First-principles data

compound, space group, system, theory, remark, result, measured
Sr2AsBr, #166, under biaxial strain of +3.6% in the (0001) plane, r²SCAN, -, calculated smallest direct gap 1.826 eV, -
WSiGe, P3212, -, r²SCAN, doubtful: the gap is so narrow that the bands may be crossed or inverted, calculated smallest direct gap 0.601 eV, -
Ca2GeO4, #40, -, DFT-LDA, -, calculated smallest direct gap 3.479 eV, -
ordered ZnS0.6Te0.4, #5, -1.5% [010] uniaxial strain, HSE, -, "calculated smallest direct gap 2.507 eV; energy relative to the unstrained cell 0.825 meV/atom; uniaxial stress, positive in tension -0.746 GPa", -
perovskite ZnKF3, -, under biaxial strain of -1.5% in the (001) plane, evGW0@PBEsol, -, calculated smallest direct gap 10.04 eV, -
InBAl3N5, #160, -, DFT-LDA, -, calculated smallest direct gap 1.132 eV, -
InGa2P3, Cmc21, -1.2% biaxial strain in the (100) plane, HSE, -, calculated smallest direct gap 1.975 eV, -
PbSi6C7, #119, -, GGA-PBEsol, -, calculated smallest direct gap 0.676 eV, -
TlK4CuO2S, P4/mmm, -, GW (G0W0@PBEsol), -, calculated smallest direct gap 2.331 eV, -
KTaN2, I-42d, -, PBEsol+SOC, -, calculated smallest direct gap 2.553 eV, "KTaN2 (Pbca): band gap = 2.5 eV (powder, diffuse reflectance)"
indium gallium telluride InGaTe3, #36, +3% [100] uniaxial strain, HSE06+D3(BJ), -, "calculated smallest direct gap 1.028 eV; energy relative to the unstrained cell 4.924 meV/atom; uniaxial stress, positive in tension 1.680 GPa", -
barium tin fluoride BaSnF6, #225, under biaxial strain of +1.6% in the (001) plane, PBEsol+D3(BJ), -, calculated smallest direct gap 5.716 eV, -
LiO, P-6m2, at 8 GPa, PBEsol+D3(BJ), -, calculated smallest direct gap 2.162 eV, "LiO (P63/mmc) at ambient pressure: optical gap = 3.0 eV (powder, 295 K, UV/Vis diffuse reflectance)"
MgCdSSe, Pmm2, -, vdW-DF-cx, -, calculated smallest direct gap 1.709 eV, -
MoSTe, Cm, -1.5% uniaxial strain along [010], HSE06+D3(BJ), -, "calculated smallest direct gap 1.649 eV; energy relative to the unstrained cell 2.785 meV/atom; uniaxial stress, positive in tension -3.038 GPa", -
MgCd3Te4, Pmm2, -, DFT-LDA, -, calculated smallest direct gap 0.806 eV, -
gold copper aluminum oxide AuCuAl2O4, #187, at 4 GPa, AM05, -, calculated smallest direct gap 1.897 eV, -
Sr5Se4Te, Immm, -, DD-r2SCANH, -, calculated smallest direct gap 3.674 eV, -
sodium yttrium bismuth oxide Na2YBiO4, #10, at 7.5 GPa, evGW0@PBEsol, -, calculated smallest direct gap 3.816 eV, -
Si2CN4, #41, "+1% equibiaxial strain in (001), other strain components zero", HSE, -, calculated smallest direct gap 5.842 eV, -
scandium aluminum nitride Sc2AlN3, #164, under biaxial strain of +0.8% in the (0001) plane, MGGAC, -, calculated smallest direct gap 2.562 eV, -
intermetallic MgTiRhIn, #216, -, evGW0@r2SCAN, -, calculated smallest direct gap 1.406 eV, -
cesium lanthanum telluride CsLaTe2, #194, -, HSE, -, calculated smallest direct gap 2.801 eV, -
aluminum arsenide AlAs, -, under biaxial strain of +1.5% in the (110) plane, HSE, -, calculated smallest direct gap 2.562 eV, unstrained AlAs (F-43m): smallest direct gap = 3.13 eV (Γ point)